First-principles data

Compound  Space group  System  Functional  Remark  Result  expt.
BiF4Na  R-3m  (11-20) surface, thickness t = 8.0 Å  DFT (PBE)  -  electron affinity 2.10 eV  -
1T-SSeTi  -  -  DFT (PBEsol)  -  density of states at the Fermi level 0.225 states/eV per atom; Fermi-surface average of v_F 3.017 10⁵ m/s  -
SeTe2  C2  bismuth substitutional on selenium (Bi_Se), 1 in every 8 substituted  DFT (PBEsol)  -  substitution energy E_sub 0.25 eV  -
Al4GaN5  R3m  neutral gallium on the aluminum site (Ga_Al) (site 2 of 4), 40 atoms per supercell, pure elements as reference  DFT (PBEsol)  -  defect formation energy 1.77 eV  -
hcp La  P63/mmc  -  DFT (LDA)  -  density of states N(E) averaged over approximately E_F ± 0.2 eV 1.860 states/eV per atom; Fermi-surface average of v_F 3.532 10⁵ m/s  -
Te  Pm-3m  (111) surface, thickness t = 7.3 Å  DFT (PBEsol)  doubtful  density of states N(E) averaged over approximately E_F ± 0.2 eV 0.831 states/eV per atom  -
InGa3Al2As6  Pm  -  GFN1-xTB (tight binding)  -  atomic volume 23.4 A^3/atom  -
Al2NP  R3m  (11-20) surface, 6.9 Å film  DFT (PBEsol)  -  surface energy γ 0.58 J/m2  -
Hf2O8TiW  C222  -  DFT (r2SCAN)  -  density of states N(E) averaged over approximately E_F ± 0.4 eV 0.299 states/eV per atom; DOS spin polarization near E_F 82.71 %; maximum local spin moment 1.367 μ_B  -
O5TaV  Pmn21  -  DFT (PBE)  -  atomic volume 13.3 A^3/atom  O5TaV (Pnma): volume 16.19 Å³/atom (diffraction)
C3HfNZr3  R3m  -  DFT (PBEsol)  -  density of states N(E) averaged over approximately E_F ± 0.4 eV 0.182 states/eV per atom  -
CGeSi2  Cm  boron substitutional on carbon (B_C) (site 1 of 3), dopant: B, 16.7%  DFT (r2SCAN)  -  density of states N(E) averaged over approximately E_F ± 0.4 eV 0.100 states/eV per atom  -
Na2Cd3S4  P-43m  neutral Na interstitial, 36-atom cell  DFT (PBEsol)  -  maximum atomic displacement in the host lattice 0.166 Å  -
NbSe4V  P21/c  (001) surface, thickness t = 8.6 Å  DFT (PBEsol)  -  avg. NN distance r_NN 2.385 Å; separation of the film's two opposite outermost atomic planes 6.947 Å; minimum nearest-neighbour distance 2.281 Å  -
delta′-NTi2  -  neutral nitrogen vacancy (V_N), supercell of 30 atoms  DFT (PBEsol)  -  density of states N(E) averaged over approximately E_F ± 0.4 eV 0.585 states/eV per atom  -
NiPdSi2  Pmn21  -  PET-OMat-S (machine-learned potential)  without LO-TO splitting  ω_max(Γ) 415 1/cm  -